Computed values

LAK run on TaP (space group I41md), +0.8% uniaxial strain along [110] finished: volume = 16.2 Å³/atom
DFT-PBEsol run on BaPtGe3 (space group I4mm) finished: computed band gap = 0.00 eV
DFT-HSE06 run on ordered K2Au2Sn0.5Si0.5 (space group C2) finished: density of states within about 0.2 eV of the Fermi level = 0.183 states/eV per atom
vdW-DF run on Sc3PBi2 (space group P-3m1) finished: computed band gap = 0.00 eV
DFT-PBEsol run on LiGaSnSe4 (space group Ama2) finished: volume = 25.6 Å³/atom
PBEsol+SOC run on Hf2NbVN4 (space group P-1), P-1 order with 80% unlike pairs (remark: doubtful: it includes the strain energy of another functional's geometry) finished: energy relative to the Cm order = -4.107 meV/atom
DFT-PBEsol run on purple plague (AuAl2) (space group Fm-3m), -1% uniaxial strain along [110] finished: volume = 18.0 Å³/atom; vs measured: unstrained AuAl2 (Fm-3m): volume 18.00 Å³/atom (diffraction)
r2SCAN+D3(BJ) run on LuInS3 (space group Cmc21) finished: density = 5.168 g/cm³, mean distance to the nearest neighbour = 2.493 Å, lattice constant a = 3.967 Å, lattice constant b = 19.39 Å, lattice constant c = 6.448 Å, mean distance from the Lu site to its 6 nearest neighbours = 2.689 Å